Q: What does ADP (force field) give for ZrNb7 in No. 10?
A: The frequency of the lowest Γ-point optical mode (negative values denote imaginary frequencies) is 71.69 cm^-1.

Q: What does PW91 give for InCu3O2 in No. 166?
A: The frequency of the lowest Γ-point optical mode (negative values denote imaginary frequencies) is 75.22 cm^-1.

Q: What does MACE-MPA-0 (machine-learned potential) give for Ga5PAs4 in No. 8?
A: The frequency of the lowest Γ-point optical mode (negative values denote imaginary frequencies) is 72.22 cm^-1.

Q: What does PET-MAD-S 1.6 (machine-learned potential) give for Cd5S4Te in No. 166?
A: The frequency of the lowest Γ-point optical mode (negative values denote imaginary frequencies) is 41.49 cm^-1.

Q: What does DFT (PBEsol) give for cubic perovskite RbZnF3 in Pm-3m?
A: The frequency of the lowest Γ-point optical mode (negative values denote imaginary frequencies) is 116.4 cm^-1, the mean high-frequency relative permittivity is 2.570, the direction-averaged n(0) is 1.603 and the birefringence (ne − no) is 0.000.
Experiment gives RbZnF3 (Pm-3m) a refractive index of 1.508 (powder, at 589 nm, grain immersion).

Q: What does PBEsol+D3(BJ) give for HgCdSe2 in No. 156 (2 GPa)?
A: The frequency of the lowest Γ-point optical mode (negative values denote imaginary frequencies) is 14.02 cm^-1.

Task: estimate the DFT (r2SCAN) result for antiperovskite Sr3SnO.
Answer: frequency of the lowest Γ-point optical mode (negative values denote imaginary frequencies) 81.15 cm^-1

Q: What does MEAM (force field) give for AlN in Fm-3m (-3% biaxial strain in the (001) plane)?
A: The frequency of the lowest Γ-point optical mode (negative values denote imaginary frequencies) is 178.7 cm^-1.

Q: What does RPBE give for zinc-blende CuCl in No. 216 (-2% uniaxial strain parallel to [001])?
A: The frequency of the lowest Γ-point optical mode (negative values denote imaginary frequencies) is 99.46 cm^-1.

Q: What does BLYP give for LaAgO2 in No. 194?
A: The frequency of the lowest Γ-point optical mode (negative values denote imaginary frequencies) is 29.61 cm^-1, the mean high-frequency relative permittivity is 4.512, the direction-averaged n(0) is 2.124 and the birefringence (ne − no) is 0.002.

Task: estimate the DFT (PBEsol) result for TiGa in P4/mmm (on the lattice of MnGa).
Answer: frequency of the lowest Γ-point optical mode (negative values denote imaginary frequencies) 276.6 cm^-1

Task: estimate the DFT (PBEsol) result for NiAs-type NiTe in No. 194 (biaxially strained by -1% in the (0001) plane).
Answer: frequency of the lowest Γ-point optical mode (negative values denote imaginary frequencies) 112.4 cm^-1

Task: estimate the DFT (PBEsol) result for wurtzite ZnTe (biaxially strained by -1.5% in the (0001) plane).
Answer: frequency of the lowest Γ-point optical mode (negative values denote imaginary frequencies) 39.42 cm^-1

Q: What does MACE-MPA-0 (machine-learned potential) give for hexagonal Rb3Sb in No. 194 (-4.5% uniaxial strain parallel to [1-100])?
A: The frequency of the lowest Γ-point optical mode (negative values denote imaginary frequencies) is 28.14 cm^-1.

Task: estimate the DFT (r2SCAN) result for MgRh2Al in No. 225.
Answer: frequency of the lowest Γ-point optical mode (negative values denote imaginary frequencies) 200.1 cm^-1

Task: estimate the PET-OMAD-S (machine-learned potential) result for Hg2TeS in P-4m2.
Answer: frequency of the lowest Γ-point optical mode (negative values denote imaginary frequencies) 13.84 cm^-1

Q: What does Tersoff (force field) give for GeSi3 in R3m (+2% biaxial strain in the (0001) plane, other dimensions held)?
A: The frequency of the lowest Γ-point optical mode (negative values denote imaginary frequencies) is 141.2 cm^-1.

Task: estimate the GFN1-xTB (tight binding) result for hcp Ir in No. 194 (biaxially strained by +1% in the (0001) plane).
Answer: frequency of the lowest Γ-point optical mode (negative values denote imaginary frequencies) 66.02 cm^-1

Task: estimate the AM05+U result for Mg2ZnO3 in No. 164 (+1.6% uniaxial strain parallel to [0001]).
Answer: frequency of the lowest Γ-point optical mode (negative values denote imaginary frequencies) 137.6 cm^-1, mean high-frequency relative permittivity 3.590, direction-averaged n(0) 1.895 and birefringence (ne − no) -0.009

Q: What does DFT (PBE) give for InAlAsBi in Pm?
A: The frequency of the lowest Γ-point optical mode (negative values denote imaginary frequencies) is 29.51 cm^-1.

Q: What does MACE-MPA-0 (machine-learned potential) give for Sn2HfTiO6 in No. 107 (with the lattice vectors of Ge2HfTiO6)?
A: The frequency of the lowest Γ-point optical mode (negative values denote imaginary frequencies) is -62.32 cm^-1.

Task: estimate the PET-OMAD-S (machine-learned potential) result for cubic Laves phase LaAl2 in No. 227 (4.5 GPa).
Answer: frequency of the lowest Γ-point optical mode (negative values denote imaginary frequencies) 90.29 cm^-1

Task: estimate the GFN1-xTB (tight binding) result for SnSiGe2 in No. 115 (-3% uniaxial strain parallel to [100]).
Answer: frequency of the lowest Γ-point optical mode (negative values denote imaginary frequencies) 45.58 cm^-1

Q: What does SevenNet-l3i5 (machine-learned potential) give for KRbFe4As4 in No. 65?
A: The frequency of the lowest Γ-point optical mode (negative values denote imaginary frequencies) is 73.92 cm^-1.